Task: estimate the GGA-PBEsol result for Fe2IrRuSi4Sr2 (C222).
Answer: density 6.793 g/cm³, mean distance to the nearest neighbour 2.495 Å, lattice constant a 5.772 Å, lattice constant b 10.17 Å, lattice constant c 5.771 Å and mean distance from the Si site to its 4 nearest neighbours 2.324 Å

Task: estimate the GGA-PBEsol result for BaSb (C2/m).
Answer: density 5.641 g/cm³, mean distance to the nearest neighbour 3.155 Å, lattice constant a 12.40 Å, lattice constant b 4.780 Å, lattice constant c 5.223 Å and β of the conventional cell 99.85 °

Task: estimate the r²SCAN result for PdSnTi6 (Pm-3).
Answer: density 6.285 g/cm³, mean distance to the nearest neighbour 2.577 Å, lattice constant a 5.135 Å and mean distance from the Sn site to its 12 nearest neighbours 2.890 Å

Q: What does r²SCAN give for Co2NbZn (Fm-3m) (+1.2% biaxial strain in the (001) plane)?
A: The density is 8.914 g/cm³, the mean distance to the nearest neighbour is 2.557 Å, the shortest distance from Zn to its first shell of neighbours is 2.557 Å, the longest distance from Zn to its first shell of neighbours is 2.557 Å and the strain normal to the (001) plane is -1.424 %.

Q: What does r²SCAN give for LiMgPdSn (F-43m)?
A: The density is 6.317 g/cm³, the mean distance to the nearest neighbour is 2.797 Å, the lattice constant a is 6.460 Å and the mean distance from the Pd site to its 8 nearest neighbours is 2.797 Å.
In experiments on it, a = 6.412 Å (powder X-ray diffraction).

Q: What does r²SCAN give for Al2BrCuS3 (Cm)?
A: The density is 3.246 g/cm³, the mean distance to the nearest neighbour is 2.261 Å, the lattice constant a is 12.45 Å, the lattice constant b is 3.696 Å, the lattice constant c is 6.611 Å and the β of the conventional cell is 99.02 °.

Task: estimate the r²SCAN result for Au2CaGa3 (P6/mmm).
Answer: density 9.323 g/cm³, mean distance to the nearest neighbour 2.783 Å, lattice constant a 5.492 Å, lattice constant c 4.386 Å and mean distance from the Au site to its 6 nearest neighbours 2.706 Å

Q: What does r²SCAN give for AlNbNi2 (P4/mmm)?
A: The density is 7.668 g/cm³, the mean distance to the nearest neighbour is 2.513 Å, the lattice constant a is 2.770 Å, the lattice constant c is 6.695 Å and the mean distance from the Ni site to its 13 nearest neighbours is 2.666 Å.

Q: What does r²SCAN give for Cu3In4Ti (P4/mmm)?
A: The density is 8.323 g/cm³, the mean distance to the nearest neighbour is 2.838 Å, the lattice constant a is 4.279 Å, the lattice constant c is 7.603 Å and the mean distance from the In site to its 12 nearest neighbours is 2.917 Å.

Q: What does r²SCAN give for Zr2PtIrSi2 (Pmn21)?
A: The density is 10.70 g/cm³, the mean distance to the nearest neighbour is 2.559 Å, the lattice constant a is 3.924 Å, the lattice constant b is 6.614 Å, the lattice constant c is 7.485 Å and the mean distance from the Ir site to its 12 nearest neighbours is 2.822 Å.

Task: estimate the r²SCAN result for FrPtH (Cmcm).
Answer: density 8.486 g/cm³, mean distance to the nearest neighbour 2.200 Å, lattice constant a 6.228 Å, lattice constant b 9.717 Å, lattice constant c 5.421 Å and mean distance from the Pt site to its 2 nearest neighbours 1.718 Å

Q: What does r²SCAN give for Al7As5P2 (R3m)?
A: The density is 3.343 g/cm³, the mean distance to the nearest neighbour is 2.419 Å, the lattice constant a is 3.974 Å, the lattice constant c is 68.14 Å and the mean distance from the Al site to its 4 nearest neighbours is 2.434 Å.

Q: What does r²SCAN give for NiSi (nickel monosilicide) (C2/m)?
A: The density is 5.821 g/cm³, the mean distance to the nearest neighbour is 2.270 Å, the lattice constant a is 6.326 Å, the lattice constant b is 3.868 Å, the lattice constant c is 4.501 Å and the β of the conventional cell is 115.9 °.
In the lab, NiSi (B31 (MnP type), Pnma) shows a density of 5.86 g/cm³.

Task: estimate the r²SCAN result for Al3N2As (I-4m2).
Answer: density 3.724 g/cm³, mean distance to the nearest neighbour 2.020 Å, lattice constant a 3.433 Å, lattice constant c 13.91 Å and mean distance from the As site to its 4 nearest neighbours 2.337 Å

Task: estimate the GGA-PBEsol result for Mg2SiGeO6 (R3).
Answer: density 4.381 g/cm³, mean distance to the nearest neighbour 1.853 Å, lattice constant a 4.860 Å, lattice constant c 13.64 Å, mean distance from Ge to its 6 nearest neighbours 1.908 Å and mean distance from Si to its 6 nearest neighbours 1.811 Å

Task: estimate the r²SCAN result for LiZn3 (P63/mmc).
Answer: density 6.122 g/cm³, mean distance to the nearest neighbour 2.661 Å, lattice constant a 5.435 Å, lattice constant c 4.306 Å and mean distance from the Li site to its 12 nearest neighbours 2.689 Å

Q: What does r²SCAN give for Al3BP4 (R3m)?
A: The density is 2.432 g/cm³, the mean distance to the nearest neighbour is 2.221 Å, the lattice constant a is 3.717 Å, the lattice constant c is 36.91 Å and the mean distance from the Al site to its 4 nearest neighbours is 2.329 Å.

Task: estimate the r²SCAN result for CdHgMg2Te4 (I-4).
Answer: density 5.239 g/cm³, mean distance to the nearest neighbour 2.808 Å, lattice constant a 6.505 Å, lattice constant c 13.06 Å and mean distance from the Te site to its 4 nearest neighbours 2.821 Å

Q: What does r²SCAN give for AlGaSe3 (R3c)?
A: The density is 5.280 g/cm³, the mean distance to the nearest neighbour is 2.521 Å, the lattice constant a is 6.449 Å, the lattice constant c is 17.48 Å and the mean distance from the Se site to its 4 nearest neighbours is 2.584 Å.

Q: What does HSE give for As4Ca3Cu2Mg2 (P-3m1)?
A: The density is 4.182 g/cm³, the mean distance to the nearest neighbour is 2.681 Å, the lattice constant a is 4.260 Å, the lattice constant c is 15.05 Å and the mean distance from the Ca site to its first shell of neighbours is 3.126 Å.

Q: What does r²SCAN give for CoAl (cobalt monoaluminide) (P4/mmm)?
A: The density is 6.341 g/cm³, the mean distance to the nearest neighbour is 2.445 Å, the lattice constant a is 2.822 Å, the lattice constant c is 2.825 Å and the mean distance from the Co site to its 12 nearest neighbours is 2.571 Å.
When CoAl (Pm-3m) is measured, the density is 6.1 g/cm³.

Q: What does GGA-PBEsol give for SeSi2TeTi2 (P4mm)?
A: The density is 5.739 g/cm³, the mean distance to the nearest neighbour is 2.603 Å, the lattice constant a is 3.492 Å, the lattice constant c is 8.508 Å and the mean distance from the Ti site to its 8 nearest neighbours is 2.675 Å.

Q: What does r²SCAN give for Nb4GeSiN2 (P-6m2)?
A: The density is 7.462 g/cm³, the mean distance to the nearest neighbour is 2.310 Å, the lattice constant a is 3.259 Å, the lattice constant c is 12.11 Å and the mean distance from the Nb site to its 3 nearest neighbours is 2.191 Å.

Task: estimate the r²SCAN result for BeCd3Se2Te2 (Cmm2).
Answer: density 5.534 g/cm³, mean distance to the nearest neighbour 2.488 Å, lattice constant a 8.583 Å, lattice constant b 8.727 Å, lattice constant c 6.084 Å and mean distance from the Be site to its 4 nearest neighbours 2.388 Å

Q: What does GGA-PBEsol give for Sn2Ge5C (R3m)?
A: The density is 5.925 g/cm³, the mean distance to the nearest neighbour is 2.342 Å, the lattice constant a is 3.514 Å, the lattice constant c is 48.16 Å and the mean distance from the C site to its 4 nearest neighbours is 2.147 Å.

Task: estimate the r²SCAN result for Ag2I4InNa (P2/m).
Answer: density 5.391 g/cm³, mean distance to the nearest neighbour 3.136 Å, lattice constant a 7.841 Å, lattice constant b 4.506 Å, lattice constant c 7.941 Å and β of the conventional cell 109.0 °

Task: estimate the HSE result for Al2As3B2P (Pm).
Answer: density 3.993 g/cm³, mean distance to the nearest neighbour 2.155 Å, lattice constant a 5.893 Å, lattice constant b 3.576 Å, lattice constant c 6.540 Å and β of the conventional cell 90.15 °

Task: estimate the GGA-PBEsol result for Ag4Te4Ti (I-42m).
Answer: density 6.523 g/cm³, mean distance to the nearest neighbour 2.699 Å, lattice constant a 6.324 Å, lattice constant c 12.60 Å and mean distance from the Te site to its 5 nearest neighbours 2.726 Å

Q: What does GGA-PBEsol give for Sr3Bi2 (tristrontium dibismuthide) (P-3m1)?
A: The density is 5.771 g/cm³, the mean distance to the nearest neighbour is 3.382 Å, the lattice constant a is 5.623 Å, the lattice constant c is 7.154 Å and the mean distance from the Bi site to its 8 nearest neighbours is 3.484 Å.

Task: estimate the r²SCAN result for MoN4Ta2W (Amm2).
Answer: density 13.86 g/cm³, mean distance to the nearest neighbour 2.194 Å, lattice constant a 2.869 Å, lattice constant b 5.805 Å, lattice constant c 10.04 Å and mean distance from Mo to its 6 nearest neighbours 2.223 Å

Q: What does r²SCAN give for VPd5Zn (P4/mmm)?
A: The density is 10.17 g/cm³, the mean distance to the nearest neighbour is 2.576 Å, the lattice constant a is 3.929 Å, the lattice constant c is 6.858 Å and the mean distance from the V site to its 12 nearest neighbours is 2.717 Å.

Q: What does r²SCAN give for As5BGa4 (I-4m2)?
A: The density is 5.305 g/cm³, the mean distance to the nearest neighbour is 2.364 Å, the lattice constant a is 3.866 Å, the lattice constant c is 27.83 Å and the mean distance from the As site to its 4 nearest neighbours is 2.384 Å.